Q: What does LDA+SOC give for SiS$_2$ [P4$_2$/nmc, tetragonal] (lattice fixed to that of GeS$_2$)?
A: The calculated smallest direct gap is 1.496 eV.

Task: estimate the LDA (VWN) result for AgCu$_2$Sn [R-3m, rhombohedral].
Answer: calculated band gap 0.00 eV

Q: What does LDA give for Mg$_4$OsN$_4$ [P-43m, cubic] (remark: doubtful)?
A: The largest spin moment on one atom is 0.000 μB.

Task: estimate the PBE+D3(BJ) result for ScSbI$_6$ [R3, rhombohedral].
Answer: volume 38.8 Å³/atom

Q: What does WC give for NaMgAs [P4/nmm, tetragonal] ((001) in-plane biaxial strain of -2.25%)?
A: The volume is 22.4 Å³/atom.
As measured, unstrained NaMgAs (P4/nmm) has a volume of 23.18 Å³/atom (diffraction).

Q: What does PBEsol give for W3Hf5Si6Ge2 [Pmm2] (-1.2% uniaxial strain along [010])?
A: The density of states within about 0.4 eV of the Fermi level is 0.459 states/eV per atom, the energy relative to the unstrained cell is 0.731 meV/atom and the uniaxial stress, positive in tension is -1.134 GPa.

Q: What does PBEsol give for BaPbGe$_2$O$_6$ [P4/mmm, tetragonal]?
A: The density is 8.355 g/cm³, the mean distance to the nearest neighbour is 2.091 Å, the lattice constant a is 3.879 Å, the lattice constant c is 7.739 Å and the mean distance from the Ge site to its 6 nearest neighbours is 1.938 Å.

Task: estimate the SCAN result for half-Heusler MnPtSb.
Answer: spin polarisation near the Fermi level 38.26 % and largest spin moment on one atom 4.064 μB
Experiment gives it an ordered moment of 4.02 μB (half-Heusler, for Mn, spin moment only, XMCD sum rules).

Q: What does RPBE give for Fe2CoPd [P4/mmm]?
A: The volume is 13.1 Å³/atom.

Q: What does PBE give for TaNb$_3$Co$_8$ [R3m, rhombohedral]?
A: The lattice constant a is 4.752 Å, the lattice constant c is 23.27 Å, the density is 10.19 g/cm³, the mean distance to the nearest neighbour is 2.499 Å, the shortest distance from Ta to its first shell of neighbours is 2.764 Å and the longest distance from Ta to its first shell of neighbours is 2.934 Å.

Task: estimate the optB88-vdW result for BaSrZr$_2$O$_6$ [P4/mmm, tetragonal] (under +3.6% shear between [100] and [001]) (remark: doubtful: the result may have an error that comes from the set-up or the analysis).
Answer: electron effective mass 0.47 m_e

Q: What does WC give for V$_2$WMo$_2$C$_5$ [R-3m, rhombohedral]?
A: The density of states within about 0.2 eV of the Fermi level is 0.483 states/eV per atom.

Task: estimate the PBEsol result for Al4As3Sb [Pmm2].
Answer: electron effective mass 0.20 m_e

Task: estimate the PET-OMat-S (machine-learned potential) result for SnWSe5 [I4mm] (remark: without LO-TO splitting).
Answer: highest zone-center phonon 313 cm-1

Task: estimate the PET-MAD-S 1.6 (machine-learned potential) result for SnSi5 [I-4m2].
Answer: shear modulus (Hill average) 45.64 GPa, Young's modulus (Hill average) 114.4 GPa, elastic constant C11 142.7 GPa, elastic constant C12 33.74 GPa, elastic constant C13 54.51 GPa and elastic constant C33 123.4 GPa

Q: What does r2SCAN+rVV10 give for LaAuAl$_3$ [I4mm, tetragonal]?
A: The calculated band gap is 0.00 eV.
As measured, it has a band gap of 0 eV (a metal, no gap).

Task: estimate the PBEsol result for Mg$_3$P$_2$ [P-3m1, trigonal] ((0001) plane strained biaxially by +1%, remaining dimensions unchanged) (remark: without LO-TO splitting).
Answer: highest zone-center phonon 326 cm-1

Task: estimate the r2SCAN result for Al$_2$AsSb [P-4m2, tetragonal].
Answer: electron effective mass 0.19 m_e

Task: estimate the PBEsol result for FeTe [Fm-3m] (remark: not the ground state).
Answer: density 8.039 g/cm³, mean distance to the nearest neighbour 2.666 Å, lattice constant a 5.332 Å and mean distance from the Fe site to its 6 nearest neighbours 2.666 Å
Experiment gives FeTe (P4/nmm) a density of 6.8 g/cm³.

Task: estimate the LDA result for Cd3CTe [Pmmm].
Answer: density of states within about 0.2 eV of the Fermi level 0.252 states/eV per atom

Q: What does LDA give for CaF2-type CoSi$_2$ ((001) in-plane biaxial strain of +1%)?
A: The volume is 12.3 Å³/atom.
In experiments on unstrained CoSi2 (Fm-3m), the volume is 12.87 Å³/atom (diffraction).

Task: estimate the r2SCAN result for Cs$_3$TaO$_8$ [I-42m, tetragonal] ((110) in-plane biaxial strain of +3%).
Answer: strain normal to the (110) plane -2.540 %

Task: estimate the PBEsol result for TaZn$_3$ [Pm-3m, cubic].
Answer: volume 14.5 Å³/atom

Q: What does LDA give for BSc$_2$N$_3$ [P3m1, trigonal]?
A: The electron effective mass is 1.16 m_e.

Q: What does PBEsol give for HfVO$_4$ [P2$_1$/c, monoclinic]?
A: The volume is 11.1 Å³/atom.

Q: What does PET-MAD-S 1.6 (machine-learned potential) give for ZrScInC [P-6m2, hexagonal] ((10-10) in-plane biaxial strain of -3%)?
A: The energy relative to the unstrained cell is 23.07 meV/atom and the mean in-plane stress, positive in tension is -7.004 GPa.

Task: estimate the PBE result for MgSiN$_2$ [R3m, rhombohedral].
Answer: density 3.012 g/cm³, mean distance to the nearest neighbour 1.794 Å, lattice constant a 3.098 Å, lattice constant c 16.00 Å and mean distance from the Mg site to its 4 nearest neighbours 2.021 Å
As measured, MgSiN2 (Pna21) has a density of 3.14 g/cm³ (ceramic, 300 K).

Task: estimate the WC result for AgIn$_2$Ge$_2$ [I4$_1$/amd, tetragonal] (remark: doubtful).
Answer: density of states within about 0.2 eV of the Fermi level 0.424 states/eV per atom

Task: estimate the LDA result for B2NAs [P-6m2].
Answer: formation energy 0.63 eV/atom

Q: What does r2SCAN give for cubic perovskite MgZrO$_3$?
A: The density is 3.986 g/cm³, the mean distance to the nearest neighbour is 2.211 Å, the lattice constant a is 4.084 Å and the mean distance from the Mg site to its 12 nearest neighbours is 2.888 Å.

Q: What does PBEsol give for ScAl$_3$O$_6$ [Cm, monoclinic] ((100) in-plane biaxial strain of +1.2%) (remark: doubtful)?
A: The electron effective mass is 0.92 m_e.

Q: What does LAK give for AlGaPAs [Pmc2$_1$, orthorhombic] (under +2.4% shear between [001] and [010])?
A: The hole mass (harmonic mean over directions) is 0.330 m_e.